{"formula": "CoAgAl", "sg": "I4mm", "case": "+0.8% uniaxial strain along [001]", "xc": "rev-vdW-DF2", "average Fermi velocity [10⁵ m/s]": 4.532, "strain energy per atom [meV atom⁻¹]": 0.200, "stress along the uniaxial loading direction (positive for tension) [GPa]": 0.553}
{"formula": "hexagonal GdCo5", "sg": "P6/mmm, No. 191", "xc": "MACE-MPA-0 (machine-learned potential)", "mean atomic volume [Å³ per atom]": 13.9, "lab value": "volume 14.16 Å³/atom (diffraction)"}
{"formula": "monoclinic LiCrO2", "sg": "C2/m, No. 12", "xc": "DFT (PBE)", "remark": "doubtful", "CBM effective mass [m₀]": 1.80}
{"formula": "4H diamond (C)", "sg": "P6_3/mmc, No. 194", "xc": "r2SCAN meta-GGA", "mean atomic volume [Å³ per atom]": 5.7, "lab value": "C (Fd-3m): volume 5.67 Å³/atom (323 K, diffraction)"}
{"formula": "PtTiN2", "sg": "R-3m", "xc": "DFT (PBE)", "calculated band gap Eg [eV]": 0.00}
{"formula": "orthorhombic YScAlN3", "sg": "Amm2, No. 38", "case": "at 8 GPa", "xc": "r2SCAN meta-GGA", "cell parameter a [Å]": 4.482, "unit-cell parameter b [Å]": 4.510, "unit-cell parameter c [Å]": 13.66, "ρ [g/cm^3]": 4.880, "average nearest-neighbour interatomic distance [Å]": 2.118, "shortest Al–X distance (X in the first shell) [Å]": 1.910}
{"formula": "TaRe2", "sg": "I4/mmm", "xc": "DFT (PBE)", "elastic Debye temperature θD [K]": 361.1}
{"formula": "rhombohedral TaSiC2", "sg": "R3m, No. 160", "xc": "PET-MAD-S 1.6 (machine-learned potential)", "elastic stiffness c44 [GPa]": 77.54, "Poisson's ratio (Voigt–Reuss–Hill average)": 0.282, "longitudinal wave velocity of the polycrystalline aggregate [km s⁻¹]": 6.618, "S-wave velocity of the polycrystalline material [km s⁻¹]": 3.647, "elastic Debye temperature θD [K]": 525.5}
{"formula": "monoclinic RuCuAl4", "sg": "P2_1/m, No. 11", "case": "[001] axis strained uniaxially by -3%", "xc": "DFT (PBEsol)", "longest Al bond length in the first coordination shell [Å]": 3.064}
{"formula": "HfZrO4", "sg": "Pmmn", "case": "+2% uniaxial strain along [010]", "xc": "PET-OMAD-S (machine-learned potential)", "mean atomic volume [Å³ per atom]": 11.1}
{"formula": "rhombohedral CoPd", "sg": "R-3m, No. 166", "xc": "DFT (PBE)", "ρ [g/cm^3]": 10.27, "average nearest-neighbour interatomic distance [Å]": 2.648, "cell parameter a [Å]": 2.679, "unit-cell parameter c [Å]": 12.90, "average distance from the Co site to its 12 nearest neighbors [Å]": 2.664}
{"formula": "Zr4AlGe", "sg": "P-6m2", "case": "on the lattice of Zr4AlPb", "xc": "DFT (PBE)", "calculated band gap Eg [eV]": 0.00}
{"formula": "cubic CoSbS", "sg": "P2_13, No. 198", "case": "-1.5% axial strain along [001] at fixed cross-section", "xc": "DFT (PBE)", "CBM effective mass [m₀]": 3.11}
{"formula": "K2SeBr6", "sg": "Fm-3m", "case": "-1% biaxial strain in the (001) plane", "xc": "revPBE", "calculated Eg (direct) [eV]": 1.858}
{"formula": "GeBi3SbS7", "sg": "P3m1", "case": "-1% biaxial strain in the (0001) plane", "xc": "rev-vdW-DF2", "CBM effective mass [m₀]": 0.23}
{"formula": "monoclinic TiPtTe4", "sg": "P2/m, No. 10", "xc": "SCAN", "calculated band gap Eg [eV]": 0.00}
{"formula": "trigonal WPbS2Se2", "sg": "P3m1, No. 156", "xc": "rev-vdW-DF2", "calculated band gap Eg [eV]": 0.00}
{"formula": "wurtzite MgS", "sg": "P6_3mc, No. 186", "xc": "r²SCAN+D3(BJ)-ATM", "static dielectric constant κ": 6.2, "lab value": "MgS (rock salt, Fm-3m): static permittivity 11"}
{"formula": "hexagonal MoVS2Se2", "sg": "P-6m2, No. 187", "xc": "PBE+D3(BJ)", "magnetization M [μB per atom]": 0.11}
{"formula": "In2GaAlSe6", "sg": "P-6m2", "xc": "BLYP", "calculated band gap Eg [eV]": 0.00}
{"formula": "BiSb3STe5", "sg": "R3m", "xc": "MACE-MPA-0+D3(BJ) (machine-learned potential)", "formation energy [eV atom⁻¹]": -0.19}
{"formula": "La2ScLuO6", "sg": "Pm", "xc": "DFT (PBE)", "mean atomic volume [Å³ per atom]": 14.7}
{"formula": "tetragonal Pt3Fe", "sg": "P4/mmm, No. 123", "case": "[100] axis strained uniaxially by +1.6%", "xc": "PET-OMat-S (machine-learned potential)", "strain energy per atom [meV atom⁻¹]": 1.724, "stress along the uniaxial loading direction (positive for tension) [GPa]": 2.356}
{"formula": "L10 NiFe", "sg": "P4/mmm, No. 123", "case": "(001) in-plane biaxial strain of -0.5%", "xc": "EAM (force field)", "mean atomic volume [Å³ per atom]": 10.3, "lab value": "unstrained NiFe (P4/mmm): volume 11.49 Å³/atom (diffraction)"}